DFT results

* Ag$_{3}$Sb (Pmm2): PBEsol mean density of states in a window of roughly ±0.2 eV centred on E$_{F}$ 0.276 states/eV per atom, avg. Fermi velocity v$_{F}$ 8.982 10⁵ m/s, total-energy difference E − E_Pmmn 51.92 meV/atom
* Ge$_{2}$PBr, 2D sheet: PBE+D2 electron affinity (EA) 4.17 eV
* SnWO$_{5}$ (Pm): PBE0@PBE computed band gap E$_{g}$ 2.82 eV
* Cr$_{3}$BSb (Cmcm): PBE lattice parameter a 3.027 Å, unit-cell edge length b 10.96 Å, unit cell dimension c 8.018 Å
* Mo$_{3}$P (I$\bar{4}$2m), uniaxial strain ε = -1.6% along [100]: MACE-MPA-0 (machine-learned potential) elastic strain energy 1.700 meV/atom, tension-positive uniaxial stress -2.441 GPa
* zinc blende GaN (F$\bar{4}$3m): PET-MAD-S 1.6 (machine-learned potential) average volume per atom 11.4 Å^3/atom [expt.: GaN (P63mc): volume 11.52 Å³/atom (diffraction)]
* BiSbSeTe$_{2}$, 2D sheet: PBEsol effective mass of electrons 0.09 m_0
* NaBiTi$_{2}$O$_{6}$ (P4mm), under 2 GPa: SevenNet-0 (machine-learned potential) (remark: doubtful: it relaxed to a cell whose proportions differ from the given one's by over 8%) average volume per atom 12.7 Å^3/atom
* SiO$_{2}$ (Fddd), uniaxial strain ε = +0.5% along [100]: SevenNet-l3i5 (machine-learned potential) average volume per atom 14.1 Å^3/atom [expt.: unstrained SiO2 (P3221): volume 12.55 Å³/atom (diffraction)]
* BaSr$_{2}$S$_{3}$ (P$\bar{3}$m1): PBEsol static dielectric constant ε$_{0}$ 12.5
* ordered Cd$_{0.75}$Zn$_{0.25}$S$_{0.75}$Se$_{0.25}$ (R3m): PBEsol lattice parameter a 8.148 Å, unit cell dimension c 10.04 Å, mass density 4.986 g/cm³, average nearest-neighbor distance 2.423 Å
* MoCrS$_{4}$ (P$\bar{6}$m2): PBE+D3(BJ) bulk modulus B 59 GPa